Simulation summary

CaHSI (Ima2, no. 46) | r2SCAN+rVV10 | net moment: 0.00 μB per atom
CsRbBr<sub>6</sub> (R-3m, no. 166) | r2SCAN meta-GGA | volume: 36.8 Å³ per atom
LuSBr (Pmmn, no. 59) | r2SCAN, of the electrons alone | birefringence: 0.274 | refractive index: 2.079
SrSb2O2S2 (P-1) | r2SCAN+rVV10 | energy of formation: -1.49 eV per atom
LaRhGeSi (Cmcm, no. 63) | PBEsol, at 300 K with vibrations | volume at 300 K with vibrations by PBEsol: 19.60 Å³ per atom
NbO (niobium monoxide) (Pm-3m, no. 221) | r2SCAN meta-GGA | volume: 12.5 Å³ per atom [measured: volume = 12.44 Å³/atom (diffraction)]
Hg<sub>4</sub>B<sub>6</sub>O<sub>13</sub> (I-43m, no. 217) | r2SCAN meta-GGA | hole mass in the heaviest direction: 13.34 mₑ | holes' distance to the next band at their edge: 0.13 eV | electrons' least distance to the next band, among the states near their edge: 3.05 eV | holes' least distance to the next band, among the states near their edge: 0.00 eV | distance from the electrons' edge to the other spin's: 0.00 eV | distance from the holes' edge to the other spin's: 0.00 eV
LiGdS<sub>2</sub> (R-3m, no. 166) | r2SCAN meta-GGA | net moment: 0.00 μB per atom
CaMg2Sb2 (P-3m1) | DD-RSH-CAM with spin-orbit coupling | calculated band gap: 1.28 eV
SrGaAl (Pnma, no. 62) | r2SCAN meta-GGA | width of the hyperbolic range of photon energy: 0.00 eV | chroma C*: 5 | lightness L*: 81 | redness a*: -4 | yellowness b*: -1 | least plasma energy over polarisations: 1.74 eV
Ca3Ir4Ga4 (I-43m) | r2SCAN meta-GGA | volume: 20.1 Å³ per atom
LaTiSn<sub>3</sub> (P6<sub>3</sub>/mmc, no. 194) | r2SCAN meta-GGA | density: 7.04 g/cm³ | energy above competing phases: -9 meV/atom | cohesive energy: 4.27 eV/atom | states at Fermi level: 0.29 per eV per atom
Be<sub>4</sub>O(SO<sub>4</sub>)<sub>3</sub> (F-43c, no. 219) | r2SCAN, of the electrons alone, at long wavelengths | birefringence: 0.000 | refractive index: 1.416
SrPtBe (P213) | phonons alone in r2SCAN, at 300 K | mean free path of electrons at 300 K in r2SCAN: 3.7 nm
TaOsSb (F-43m, no. 216) | r2SCAN meta-GGA | calculated band gap: 0.79 eV
SrRh<sub>3</sub>As (P4mm, no. 99) | PBEsol with the coupling to phonons | Sommerfeld coefficient γ: 14.46 mJ/(mol K²)